DFT results

Cl2 F4 Na2 Pt1 [C2/m, no. 12] / r²SCAN / r2SCAN gap without the coupling: 2.52 eV
Cs3Sr2CaBr9 [P-3m1] / r²SCAN / r2SCAN gap without the coupling: 5.07 eV
Ba1 In2 Te4 Th1 [P2/m, no. 10] / r²SCAN / r2SCAN gap without the coupling: 0.34 eV
C₉H₆AuClN₃PS₃ [P-1, no. 2] / r²SCAN / r2SCAN gap without the coupling: 3.19 eV
NaLiMgSi [F-43m] / r²SCAN / r2SCAN gap without the coupling: 0.35 eV
C₁₆H₈F₄N₂S₂ [P2₁/c, no. 14] / r²SCAN / r2SCAN gap without the coupling: 3.08 eV
CsRbBe2Br6 [C2/c] / r²SCAN / r2SCAN gap without the coupling: 5.12 eV
C₁₅H₁₁BrO [P-1, no. 2] / r²SCAN / r2SCAN gap without the coupling: 2.31 eV
La2MgO4 [Cmce] / r²SCAN / r2SCAN gap without the coupling: 3.63 eV
tin telluride [R3m, no. 160] / r²SCAN / r2SCAN gap without the coupling: 0.26 eV; vs experiment: SnTe (rock-salt, Fm-3m): band gap = 0.3 eV (0 K, direct)
Ca2 Cl8 Pd1 [C2/m, no. 12] / r²SCAN / r2SCAN gap without the coupling: 1.33 eV
BaUHfS6 [P-31c] / r²SCAN / r2SCAN gap without the coupling: 1.24 eV
Be3 F9 Tl1 Zn1 [P-6c2, no. 188] / r²SCAN / r2SCAN gap without the coupling: 5.64 eV
Ga2 S1 Se1 Te1 [Cc, no. 9] / r²SCAN / r2SCAN gap without the coupling: 1.48 eV
Ag3 Bi1 Te3 [R-3, no. 148] / r²SCAN / r2SCAN gap without the coupling: 1.00 eV
phosphorus pentachloride [C2/m, no. 12] / r²SCAN / r2SCAN gap without the coupling: 2.32 eV
(H₃O)Sc(H₅O₂)F₅·2H₂O [Pc, no. 7] / r²SCAN / r2SCAN gap without the coupling: 6.64 eV
Cu2 P2 Th1 [P-3m1, no. 164] / r²SCAN / r2SCAN gap without the coupling: 0.24 eV
Ca3 O7 Sn2 [Cmc2₁, no. 36] / r²SCAN / r2SCAN gap without the coupling: 3.50 eV
C₂H₁₄N₆O₆P₂Zn [Fdd2, no. 43] / r²SCAN / r2SCAN gap without the coupling: 5.65 eV
chalcopyrite silver gallium telluride / r²SCAN / r2SCAN gap without the coupling: 0.80 eV; vs experiment: band gap = 1.32 eV
C₆H₅NO₇PbS [P-1, no. 2] / r²SCAN / r2SCAN gap without the coupling: 2.19 eV
O33 Ta12 W1 [C2, no. 5] / r²SCAN / r2SCAN gap without the coupling: 2.81 eV
F6 Sc1 Tl3 [Fm-3m, no. 225] / r²SCAN / r2SCAN gap without the coupling: 3.32 eV